{"compound": "Mg2Pb2SnS5", "space_group": "R3m", "method": "r²SCAN+rVV10+SOC", "ΔE_f [eV per atom]": -0.98}
{"compound": "Ba2CaSnSeS3", "space_group": "No. 6", "method": "PBEsol", "CBM effective mass [m₀]": 0.43}
{"compound": "EuMn2Bi2", "space_group": "No. 164", "method": "HSE06", "remark": "not the ground state", "net magnetic moment μ [μ_B/atom]": 3.40}
{"compound": "Ta4Au", "space_group": "No. 87", "system": "(110) plane strained biaxially by +1%", "method": "r²SCAN", "lowest q = 0 optical phonon frequency ν_opt (minus sign if imaginary) [cm⁻¹]": 96.82}
{"compound": "CrB-type YGe", "system": "+2.4% shear, axes [010] and [100]", "method": "SevenNet-0 (machine-learned potential)", "E(ε) − E(0) [meV atom⁻¹]": 1.071, "shear stress σ_s [GPa]": 0.631}
{"compound": "CdMg2Zn2STe4", "space_group": "No. 8", "method": "PBEsol", "CBM effective mass [m₀]": 0.13}
{"compound": "Sc9Hf2Zr", "space_group": "No. 71", "system": "-0.75% [010] uniaxial strain", "method": "HSE06", "electronic density of states near the Fermi level (within about 0.4 eV) [states/eV per atom]": 1.240, "E(ε) − E(0) [meV atom⁻¹]": 0.168, "longitudinal stress in uniaxial tension (+) or compression (−) [GPa]": -0.307}
{"compound": "Ti2V2Pt", "space_group": "No. 139", "method": "PBEsol", "single-crystal elastic constant C33 [GPa]": 282.2, "single-crystal elastic constant C44 [GPa]": 57.65, "ħω_p (directional average) [eV]": 4.159, "intraband plasma energy for polarisation parallel to the basal plane [eV]": 4.648, "unscreened plasma frequency along c [eV]": 2.948, "product of resistivity and electron mean free path, averaged over directions [10⁻¹⁶ Ω m²]": 9.273}
{"compound": "Li2O", "space_group": "No. 136", "method": "PBEsol", "calculated energy band gap [eV]": 3.48, "lab value": "Li2O (Fm-3m): band gap = 8.0 eV"}
{"compound": "B20 CoSi", "space_group": "P213", "system": "-1.5% uniaxial strain along [111]", "method": "GFN1-xTB (tight binding)", "lowest q = 0 optical phonon frequency ν_opt (minus sign if imaginary) [cm⁻¹]": 165.5}
{"compound": "PtAu4", "space_group": "No. 87", "method": "EAM (force field)", "lowest q = 0 optical phonon frequency ν_opt (minus sign if imaginary) [cm⁻¹]": 78.56}
{"compound": "KAl2NbO6", "space_group": "No. 146", "method": "r²SCAN+D3(BJ)", "remark": "doubtful: it includes the strain energy of another functional's geometry", "ΔE_f [eV per atom]": -2.86}
{"compound": "CsRb2AuC4N4", "space_group": "No. 9", "method": "PBEsol", "remark": "doubtful: the cell isn't fully relaxed", "ΔE_f [eV per atom]": -0.14}
{"compound": "Sr2SnAgN", "space_group": "No. 123", "method": "r²SCAN", "ΔE_f [eV per atom]": -0.33}
{"compound": "Ba2AuCu2", "space_group": "No. 166", "method": "PET-MAD-S 1.6 (machine-learned potential)", "remark": "without LO-TO splitting", "highest-frequency Γ mode without LO–TO splitting [cm⁻¹]": 165}
{"compound": "MgPb3Sn2Se6", "space_group": "C2/m", "system": "at 4 GPa", "method": "PBEsol", "mean atomic volume [Å³/atom]": 24.8}